Simulation summary

We ran r2SCAN on the (110) surface plane of chalcopyrite cadmium silicon phosphide (18.0 Å film) and found that its CBM depth below vacuum is 4.3 eV. When the titanium vanadium carbide Ti2V3C4 (space group #12) is calculated with PBEsol+DMFT, the largest persistent d-electron local moment in the paramagnet is 0.103 μ_B and the largest instantaneous d-shell magnetic moment is 1.733 μ_B. When the (11-20) surface plane of niobium vanadium nitride Nb3VN4 (space group #156) (4.7 Å film) is calculated with PBEsol, the γ_surf is 1.5 J m-2. We ran TASK on a nanosheet of gallium selenide GaSe2 (space group #2) (4 layers) and found that its computed VBM–CBM gap is 1.3 eV. We ran r2SCAN on Pd10Pb2BiSb (space group I4/mmm) and found that its mean atomic volume is 18 Å³/atom. We ran r2SCAN+D3(BJ) on TiS2 (titanium disulfide) (space group #160) and found that its mean atomic volume is 19 Å³/atom. When TiS2 (C2/m) is measured, the volume is 39.12 Å³/atom (diffraction). When intermetallic Pt2NiAg (space group #166) is calculated with PBEsol, the heat of formation is 0.0 eV atom⁻¹. When Hf4GaGeB2 (space group #38) is calculated with PBEsol, the mean atomic volume is 17 Å³/atom. We ran HSE12s on the (110) surface plane of intermetallic W2IrPt (space group #123) (9.6 Å film) (remark: doubtful: it includes the strain energy of another functional's geometry) and found that its γ_surf is 3.5 J m-2. We ran MACE-MPA-0 (machine-learned potential) on potassium-site barium (Ba_{K}) (site 1 of 2) in potassium tantalum lead oxide K3Ta2PbO9 (space group #164) (1 in 6) and found that its substitutional energy is -4.4 eV. When Co5B2Si (space group #69) is calculated with r2SCAN, the density of states within about 0.4 eV of the Fermi energy is 0.496 states/eV per atom, the spin polarization ratio near the Fermi energy is -26.08 % and the largest local magnetic moment (spin contribution) is 1.267 μ_B. When In4AlAs4Sb (space group #119) is calculated with PBEsol, the computed E_LUMO − E_HOMO is 0.000 eV.